Calculated properties

ordered In₀.₅Ga₀.₅N (No. 166); PET-MAD-S 1.6 (machine-learned potential); mean atomic volume 11.0 Å^3/atom
ordered PbS₀.₂Se₀.₄Te₀.₄ (No. 160), +1.2% biaxial strain in the (0001) plane; LAK; average electron effective mass 0.17 m₀
ordered Sc₀.₅Ga₀.₅N (No. 156), on the lattice of InGaN2; PBEsol+SOC; average electron effective mass 0.21 m₀
double perovskite caesium silver indium bromide (No. 225), at 1.5 GPa; GGA-PBEsol; mean atomic volume 31.1 Å^3/atom
elemental iron (No. 139), -1.6% uniaxial strain along [100]; SevenNet-0 (machine-learned potential); mean atomic volume 10.5 Å^3/atom [experimental value: unstrained Fe (Im-3m): volume 11.64 Å³/atom (10 K, diffraction)]
Nb2WMoS8 (Cm), -3.6% biaxial strain in the (100) plane; PBE+D3(BJ); mean atomic volume 16.7 Å^3/atom
SnI2, sheet; rSCAN; electron affinity χ 3.89 eV
strontium zirconium ruthenium oxide Sr₂ZrRuO₆ (No. 123), at 2 GPa; GGA-PBE (remark: doubtful); net magnetic moment μ 0.20 μB/atom
Li₂PbSiO₄ (No. 152); MACE-MPA-0 (machine-learned potential) (remark: without LO-TO splitting); maximum zone-center phonon frequency (no LO-TO splitting) 860 1/cm
indium gold antimonide InAu₂Sb₂ (No. 139); GGA-PBE; heat of formation 0.04 eV/atom
ordered Ga₀.₂₅Al₀.₇₅Sb (No. 24); MACE-MPA-0 (machine-learned potential); mean atomic volume 29.9 Å^3/atom
α-magnesium dichloride (No. 166); r2SCAN+rVV10; mean atomic volume 22.0 Å^3/atom [experimental value: volume 21.88 Å³/atom (diffraction)]